TiTaCN [P4/mmm, No. 123], keeping the TiHfCN lattice
functional: PBE
avg. NN distance rNN: 2.217 angstrom
average distance from the Ta site to its 6 nearest neighbors: 2.228 angstrom

BeHgZn₂Te₄ [P-4m2, No. 115], Pmm2 configuration, 57% heteroatomic pairs
functional: PET-OMat-S+D3(BJ) (machine-learned potential)
energy difference ΔE with respect to the Pmm2 arrangement having 29% dissimilar-atom pairs: 2.427 meV/atom

VSnSe₄, 2D form, uniaxial ΔL/L0 = -0.5% along the in-plane direction orthogonal to a shortest lattice vector
functional: PBEsol
cell length a: 3.483 angstrom
cell length b: 6.532 angstrom
avg. NN distance rNN: 2.524 angstrom
thickness between the outermost atoms: 3.129 angstrom
distance from selenium to the closest atom in its first coordination shell: 2.473 angstrom
maximum distance from Se to its first-shell neighbors: 2.710 angstrom

Bi2Te2Se, sheet
functional: r²SCAN+D3(BJ)
electron affinity (EA): 4.47 eV

Mg2Al5 [I4/mmm]
functional: SevenNet-l3i5 (machine-learned potential)
polycrystalline shear modulus in the Voigt-Reuss-Hill approximation: 10.35 GPa
Hill-averaged Young's modulus: 29.27 GPa
elastic stiffness coefficient c11: 70.02 GPa
elastic stiffness coefficient c12: 53.10 GPa
elastic stiffness coefficient c13: 46.95 GPa
elastic stiffness coefficient c33: 78.46 GPa

Ti₃Nb₃Al₂C₄ [P3m1, No. 156]
functional: PBEsol
formation energy: -0.76 eV per atom

24R-ZnS
functional: PBE
calculated direct band gap: 2.039 eV
lab value: ZnS (sphalerite, F-43m): band gap 3.54 eV (298 K)

GaP [R-3m, No. 166], (10-10) biaxial strain, ε = -0.8%
functional: HSE06@PBE
calculated direct band gap: 1.792 eV
lab value: unstrained GaP (F-43m): smallest direct gap 2.88 eV (0 K, optical absorption)

Ba3SnTi2O9 [P4/mmm], at 4 GPa
functional: PBE
average electron effective mass: 0.66 m₀

In3GaO6 [R3]
functional: PBE0@PBE
calculated bandgap: 3.63 eV

FeCo₂Pd [P2/m, No. 10]
functional: SevenNet-l3i5 (machine-learned potential)
polycrystalline shear modulus in the Voigt-Reuss-Hill approximation: 72.05 GPa
Hill-averaged Young's modulus: 192.8 GPa
Hill-averaged Poisson ratio: 0.338
polycrystalline longitudinal elastic wave velocity vl: 5.637 km s⁻¹
transverse sound velocity vt of the polycrystalline aggregate: 2.789 km s⁻¹
ΘD (elastic): 401.0 K

alpha-SnO [P4/nmm, No. 129]
functional: r²SCAN+rVV10
calculated direct band gap: 2.263 eV
lab value: smallest direct gap 2.27 eV

V₃PdCd₈ [P4/mmm, No. 123]
functional: MACE-MPA-0 (machine-learned potential)
remark: not the ground state
lowest q = 0 optical phonon frequency ν_opt (minus sign if imaginary): 47.19 cm^-1

vacancy-ordered double perovskite Rb₂TeCl₆
functional: PBEsol
cell length a: 10.22 angstrom
mass density: 3.182 g/cc
avg. NN distance rNN: 2.784 angstrom
lab value: a = 10.233 Å (K2PtCl6 type, single crystal, Weissenberg and precession X-ray), density 3.144 g/cm³ (K2PtCl6 type, 298 K, under toluene, pycnometry)

In₂TeSe, 2D form, uniaxial ΔL/L0 = +2% along the in-plane direction orthogonal to a shortest lattice vector
functional: SevenNet-l3i5 (machine-learned potential)
energy relative to the unstrained structure: 1.581 meV/atom
uniaxial stress (tension positive): 0.662 N/m

SnGe₄SiN₈ [Pm, No. 6]
functional: PBEsol
distance from germanium to the closest atom in its first coordination shell: 1.802 angstrom
maximum distance from Ge to its first-shell neighbors: 1.891 angstrom

Pt7PdGeSi7 [Pm], +0.75% uniaxial strain along [001]
functional: SevenNet-0 (machine-learned potential)
cell volume per atom: 15.6 Å³/atom

ReO3-type AlF₃
functional: PET-OMAD-S (machine-learned potential)
cell volume per atom: 11.8 Å³/atom
lab value: AlF3 (R-3c): volume 10.90 Å³/atom (diffraction)

YSc₂In₂N₅ [R3m, No. 160], (0001) biaxial strain, ε = +3%
functional: PBE
directionally averaged hole effective mass (harmonic mean): 0.617 m₀
energy relative to the unstrained structure: 26.01 meV/atom
mean biaxial stress (tension positive): 10.54 GPa

FeCoPtNi [Pmmm, No. 47]
functional: PBE
remark: doubtful: it includes the strain energy of another functional's geometry
formation energy: -0.12 eV per atom

HfZr₃O₈ [Amm2, No. 38], (010) biaxial strain, ε = +0.5%
functional: r2SCAN
energy relative to the unstrained structure: 0.384 meV/atom
mean biaxial stress (tension positive): 1.418 GPa

In₂TaNbP₄I₄, 2D form, keeping the In₂TaNbP₄Br₄ lattice
functional: PBE
remark: doubtful
ionization potential: 5.25 eV

Ni2GeSi [Pmn21], +1.5% uniaxial strain along [100]
functional: PBE
cell volume per atom: 13.0 Å³/atom

VSn2Se6 [P-3m1]
functional: rev-vdW-DF2
magnetization M: 0.13 μB/atom